CdGeH2O4 [Pm, monoclinic], under biaxial strain of +1% in the (001) plane, other dimensions fixed by HSE06@PBE -> calculated Eg^dir 3.027 eV
O2Ti [P6_222, hexagonal] by HSE06 -> calculated Eg^dir 5.093 eV [experiment: O2Ti (anatase, I41/amd): smallest direct gap = 3.5 eV]
N2ScY [P4/mmm, tetragonal], strained +5.4% in shear between [001] and [110] by PBE0 (remark: doubtful: the step to a band edge, which was taken from another method's bands, may not hold here) -> calculated Eg^dir 1.563 eV
GeN2OSi [Cm, monoclinic], biaxial ε∥ = +3%, (001) plane by HSE06@PBE -> calculated Eg^dir 4.971 eV
Al2As3In [P3m1, trigonal] by HSE06 -> calculated Eg^dir 1.701 eV
InN2Sc [P4/mmm, tetragonal] by HSE03 -> calculated Eg^dir 1.876 eV
GeO6Si2 [C2, monoclinic], biaxial ε∥ = -1.2%, (001) plane by HSE06 -> calculated Eg^dir 6.941 eV
Cd4MgO5 [R3m, rhombohedral] by r2SCAN -> calculated Eg^dir 0.322 eV
GaInN2 [P3m1, trigonal], under biaxial strain of +2% in the (0001) plane, other dimensions fixed by GW (G₀W₀@PBE) -> calculated Eg^dir 0.384 eV [experiment: In0.5Ga0.5N (alloy, wurtzite, P63mc): band gap = 1.75 eV (film, 295 K, optical absorption)]
cubic GaP, uniaxially strained by +1% along [110] by PBE0@PBE -> calculated Eg^dir 3.364 eV [experiment: unstrained GaP (F-43m): smallest direct gap = 2.9 eV (0 K)]
Sb2SnTe4, two-dimensional (2D) nanosheet, +1.5% in-plane biaxial strain by r2SCAN -> calculated Eg^dir 0.895 eV
O3PbTi [Pm-3m, cubic], fixed PbZrO3 cell by GW (G₀W₀@PBE) -> calculated Eg^dir 2.687 eV
Zn2As2O7 [C2/m] by PBE -> calculated Eg^dir 2.132 eV
Al2GaN3 [P-3m1, trigonal] by HSE06@PBE -> calculated Eg^dir 3.941 eV [experiment: Al2GaN3 (alloy, P63mc): band gap = 4.87 eV (film, optical transmittance and reflectance)]
zinc-blende InP, uniaxially strained by -0.5% along [110] by PBEsol -> calculated Eg^dir 0.552 eV [experiment: unstrained InP (zincblende, F-43m): band gap = 1.29 eV (300 K)]
HfTiO4 [P4/nbm], started as Pban by PBEsol -> calculated Eg^dir 3.059 eV